| Crystal | Space group | Case | Theory | Remark | Result | experiment |
|---|---|---|---|---|---|---|
| C$_5$Si$_9$ | No. 160 | - | PBEsol | - | density 3.037 g cm⁻³; ⟨d$_{NN}$⟩ 1.922 Å; lattice constant a 3.145 Å; c 59.89 Å; mean distance between the carbon site and the 4 closest atoms 1.908 Å | - |
| BaNb$_3$O$_6$ | No. 160 | - | PBEsol | - | lattice constant a 12.15 Å; c 2.854 Å; density 6.996 g cm⁻³; ⟨d$_{NN}$⟩ 2.117 Å | a = 11.433, c = 3.495 Å (diffraction) |
| SnSSe | No. 186 | under biaxial strain of +0.8% in the (0001) plane | PBE+D3(BJ) | - | calculated smallest direct gap 0.901 eV | - |
| cubic ZnS | - | [110], [001] shear strain component = +4.5% | MACE-MPA-0 (machine-learned potential) | - | lowest optical phonon frequency at Γ (imaginary shown as negative) 245.0 1/cm | - |
| B2 AlRu | - | uniaxial strain ε = -1% along [111] | LDA | - | volume 13 Å³/atom | unstrained AlRu (Pm-3m): volume = 13.39 Å³/atom (diffraction) |
| MgMnSeTe | No. 6 | - | HSE06 | - | calculated smallest direct gap 1.084 eV; maximum site-projected spin moment 4.457 μB | - |
| InAlSb2 | P-4m2 | - | LDA | - | calculated energy band gap 0.6 eV | - |
| Cs3CuF5 | P4/mbm | +3% uniaxial strain along [110], other dimensions held | PET-OMat-S (machine-learned potential) | - | ΔE vs. the undeformed cell 2.039 meV atom⁻¹; uniaxial stress σ (positive in tension) 0.869 GPa | - |
| ordered ZnSe$_{0.5}$Te$_{0.5}$ | No. 3 | - | Stillinger-Weber (force field) | doubtful: it relaxed to a cell whose proportions differ from the given one's by over 8% | volume 24 Å³/atom | - |
| GaAlP2 | P3m1 | -2.4% biaxial strain in the (11-20) plane | PBE | - | strain component in the direction normal to (11$\bar{2}$0) 1.593 % | - |
| MnPO$_4$ | No. 63 | under biaxial strain of +1% in the (001) plane | SevenNet-0 (machine-learned potential) | - | volume 11 Å³/atom | - |
| Ca2HfZrO6 | P4/mmm | on the lattice of Sr2HfZrO6 | r2SCAN | - | ⟨d$_{NN}$⟩ 2.232 Å; mean distance between the calcium site and the 12 closest atoms 2.922 Å | - |
| BaSrZr2O6 | Pmm2 | +1.5% biaxial strain in the (001) plane | r2SCAN | - | effective mass of electrons 0.54 m₀ | - |
| EuPb$_3$ | No. 123 | [110], [001] shear strain component = +1.8% | PBEsol | - | electronic density of states near the Fermi level (within about 0.4 eV) 1.058 states/eV per atom; maximum site-projected spin moment 6.564 μB; ΔE vs. the undeformed cell 0.809 meV atom⁻¹; stress in shear 0.511 GPa | - |
| K$_2$HgTiTe$_4$ | No. 121 | under biaxial strain of -1.5% in the (001) plane | MACE-MPA-0+D3(BJ) (machine-learned potential) | without LO-TO splitting | ω$_{max}$(Γ) 251 1/cm | - |
| NaScTe$_2$ | No. 140 | at p = 1 GPa | PBEsol | - | volume 28 Å³/atom | - |
| GaTe | - | sheet | r2SCAN | - | VBM depth below vacuum 5.5 eV | - |
| ilmenite-type ZnGeO$_3$ | - | - | r2SCAN+SOC | - | calculated energy band gap 3.1 eV | - |
| Mn2PdZn | P4/mmm | - | PET-OMat-S (machine-learned potential) | not the ground state | elastic constant C$_{11}$ 104.1 GPa; elastic constant C$_{12}$ 128.4 GPa; elastic constant C$_{13}$ 101.1 GPa; elastic constant C$_{33}$ 152.8 GPa; elastic constant C$_{44}$ 75.39 GPa | - |
| LaGa6 | Pm-3m | - | r2SCAN+rVV10 | - | volume 28 Å³/atom | - |
| CaSrZr2O6 | Pmm2 | - | MACE-MPA-0 (machine-learned potential) | - | Voigt–Reuss–Hill shear modulus 45.10 GPa; Hill-averaged Young's modulus 120.2 GPa; ν$_{VRH}$ 0.333; longitudinal wave speed c$_L$ in a polycrystal 6.307 km/s; aggregate shear-wave velocity V$_S$ 3.156 km/s; Debye temperature from elastic constants 428.4 K | - |
| ZrN | No. 194 | - | r2SCAN | - | volume 13 Å³/atom | ZrN (Fm-3m): volume = 11.99 Å³/atom (diffraction) |
| WSe$_2$ | - | 2D sheet | GFN1-xTB (tight binding) | - | calculated smallest direct gap 2.040 eV | - |
| RuPt$_2$Ni | No. 123 | uniaxial strain ε = -3.6% along [110] | PET-OMAD-S (machine-learned potential) | - | lowest optical phonon frequency at Γ (imaginary shown as negative) 102.9 1/cm | - |